At the HSE06 hybrid DFT level, CuAuCdGeS3Te (P1) (at 4 GPa) (remark: doubtful: two programs disagree under PBEsol) shows a calculated smallest direct gap of 1.198 eV. At the r2SCAN meta-GGA level, YScIn2N4 (I4/mmm, #139) (pressurized to 8 GPa) shows a calculated smallest direct gap of 0.861 eV. According to TM, MgZrTeO6 (P312, #149) ((11-20) biaxial strain, ε = +3%) has a calculated smallest direct gap of 2.481 eV. According to PBEsol+D3(BJ), Ga2BAs3 (I-4m2) has a calculated smallest direct gap of 0.488 eV. According to DFT (PBEsol), MgCd2Zn2O5 (R3m) (-2% biaxial strain in the (10-10) plane) has a calculated smallest direct gap of 0.209 eV. At the HSE06 hybrid DFT level, B4PAsSb2 (Amm2, #38) ((010) biaxial strain, ε = -0.75%) shows a calculated smallest direct gap of 1.258 eV. At the HSE06 hybrid DFT level, ordered In0.4Al0.6As (I-4m2, #119) shows a calculated smallest direct gap of 1.734 eV. At the r2SCAN meta-GGA level, SrS (P63/mmc, #194) shows a calculated smallest direct gap of 3.292 eV. Measurements on SrS (NaCl type, Fm-3m) find a smallest direct gap of 4.83 eV (single crystal, 2 K, direct gap at X point). According to r2SCAN meta-GGA, LiAgSe (P63/mmc, #194) has a calculated smallest direct gap of 0.349 eV. At the B1WC level, SnGeO4 (Cmmm) (+3% biaxial strain in the (001) plane) shows a calculated smallest direct gap of 2.301 eV. At the SCAN0 level, MgLa2SiO6 (R-3, #148) shows a calculated smallest direct gap of 6.747 eV. At the HSE06 hybrid DFT level, Ca6Te2S3Se (C2, #5) shows a calculated smallest direct gap of 3.197 eV. According to r2SCAN0, Cd4SbAsCl2 (I-4, #82) has a calculated smallest direct gap of 2.150 eV. At the DSH level, ScInN2 (R-3m) (at 15 GPa) shows a calculated smallest direct gap of 4.271 eV. According to HSEsol, ordered MgS0.2Se0.8 (I4/mmm, #139) has a calculated smallest direct gap of 2.966 eV. According to RS-DDH+SOC, ScGaF6 (R-3, #148) has a calculated smallest direct gap of 12.35 eV. At the DD-r2SCANH level, Li2BaSe2 (I4/mmm, #139) (lattice fixed to that of Li2BaTe2) shows a calculated smallest direct gap of 3.394 eV. At the DFT-LDA level, 4H-ZnS (uniaxially strained by -2.4% along [11-20]) shows a calculated smallest direct gap of 2.329 eV. When unstrained ZnS (4H, P63mc) is measured, the band gap is 3.85 eV. At the DFT-LDA level, Ge5Si (P3m1) (+1.6% uniaxial strain along [0001]) (remark: doubtful: the gap is so narrow that the bands may be crossed or inverted) shows a calculated smallest direct gap of 0.103 eV. According to PBEsol+D3(BJ)+U, SrZnO2 (R-3m, #166) (pressurized to 12 GPa) has a calculated smallest direct gap of 3.061 eV. Experiment gives SrZnO2 (Pnma) a band gap of 3.95 eV (nanostructure, optical absorption edge). At the r2SCANh level, PtS2 (P63mc, #186) ((0001) biaxial strain, ε = -0.8%) shows a calculated smallest direct gap of 1.826 eV. At the DD-RSH-CAM level, CsKAg2ZrS4 (P2) (+2.4% biaxial strain in the (010) plane, other dimensions held) shows a calculated smallest direct gap of 4.440 eV. According to evGW@r2SCAN, GeS2 (I-42d, #122) (pressurized to 2 GPa) has a calculated smallest direct gap of 4.389 eV. According to HSE06 hybrid DFT, YScCu2O2Se2 (P4mm, #99) has a calculated smallest direct gap of 2.318 eV.